Formula; Space group; System; Functional; Remark; Result; experiment
antiperovskite Mn3PdN; #221; -; r2SCAN; -; "shear modulus 77 GPa; Young's modulus 194 GPa"; -
Zr2Ni2P3; C2/m; (001) surface, no spin; r2SCAN; -; work function 3.01 eV; -
L21 TiMnCo2; -; double counting: fixed, bands: r2scan, kelvin: 600, wavelength: 5000; r2SCAN+DMFT at 600 K with a fixed double counting, paramagnetic, from the conductivity under 0.5 eV; -; plasma energy of the conductivity under 0.5 eV by DMFT 3.73 eV; -
(0 2 1) Sc2Cu5Ga3 surface; #36; -; r2SCAN; -; surface energy 1.47 J/m2; -
CdAlBiTe; R3m; -; r2SCAN; -; volume 33.6 Å³/atom; -
Ti5CN4; C2/m; -; r2SCAN; -; volume 9.6 Å³/atom; -
MgZn3Te4; P-43m; -; r2SCAN+rVV10; -; net moment 0.00 μB/atom; -
ullmannite-type BiIrTe; -; -; strained cells' stresses (r2SCAN); -; longitudinal modulus, as AMSET was given it 220 GPa; -
(1 0 0) Zn2Sn2SbP3 surface; #5; -; r2SCAN; -; surface energy 0.68 J/m2; -
(0 0 1) SrDy2O4 surface; #62; -; r2SCAN; -; surface energy 1.02 J/m2; -
D019 lanthanum trialuminide; -; -; r2SCAN; -; net moment 0.00 μB/atom; -
CdZn3Te4; #215; -; r2SCAN; -; "shear modulus 21 GPa; Young's modulus 55 GPa"; -
Ta8Os; #148; -; r2SCAN+rVV10; -; volume 17.3 Å³/atom; -
RbCu2TaS4; Ama2; -; strained cells' levels (r2SCAN, without spin-orbit coupling); -; electrons' deformation potential 1.3 eV; -
KPd2As2; #139; -; r2SCAN+rVV10; -; net moment 0.00 μB/atom; -
barium tetrafluoroborate (Ba(BF4)2); #12; spin polarization neglected; r2SCAN; -; computed least direct gap 9.17 eV; -
Sr6Y3Cu8FeO22; P2/m; -; r2SCAN+U; -; "density 5.78 g/cm³; energy above competing phases 33 meV/atom; states at Fermi level 0.03 per eV per atom"; -
orthorhombic calcium manganite; -; -; r2SCAN+U; without scattering by spins; "lattice thermal conductivity along a at 300 K by the Boltzmann equation in r2SCAN+U 8.94 W/(m K); lattice thermal conductivity along b at 300 K by the Boltzmann equation in r2SCAN+U 8.87 W/(m K); lattice thermal conductivity along c at 300 K by the Boltzmann equation in r2SCAN+U 8.48 W/(m K); lattice thermal conductivity in its best direction at 300 K by the Boltzmann equation in r2SCAN+U 8.94 W/(m K); mean lattice thermal conductivity with one isotope of each element at 300 K by the Boltzmann equation in r2SCAN+U 8.82 W/(m K)"; thermal conductivity = 4.15 W/(m K) (295 K), thermal conductivity = 3.5 W/(m K) (polycrystal, 295 K)
TlYSe4; P4/nbm; -; r2SCAN; -; energy of formation -1.06 eV/atom; -
WRu4Ga3; #166; -; rev-vdW-DF2; -; net moment 0.00 μB/atom; -
MgP4; P21/c; gap: HSE06, wavelength: 589, thickness: 500; r2SCAN with independent particles and HSE06's gap; -; "spread of the onset of absorption between polarisations 0.68 eV; absorption coefficient at 589 nm 2.35 per μm; limiting solar efficiency of a film 500 nm thick 19.3 %; electronic permittivity by independent particles 9.13"; -
Li2Zn3F8; #12; -; r2SCAN; -; "lattice thermal conductivity along a at 300 K by the Boltzmann equation in r2SCAN 3.03 W/(m K); lattice thermal conductivity along b at 300 K by the Boltzmann equation in r2SCAN 5.20 W/(m K); lattice thermal conductivity along c at 300 K by the Boltzmann equation in r2SCAN 5.65 W/(m K); free path beyond which half of the heat is carried at 300 K by the Boltzmann equation in r2SCAN 29.4 nm; mean lattice thermal conductivity with one isotope of each element at 300 K by the Boltzmann equation in r2SCAN 4.55 W/(m K); share of the heat-carrying phonons' scattering that is by four-phonon collisions at 300 K by the Boltzmann equation in r2SCAN 10.4 %"; -
scheelite-type hafnium germanate; -; -; r2SCAN+rVV10; -; bulk modulus 244 GPa; bulk modulus = 242 GPa (high-pressure angle-dispersive powder X-ray diffraction)
SrBiO3; P21/c; -; r2SCAN+rVV10; -; computed band gap 0.71 eV; -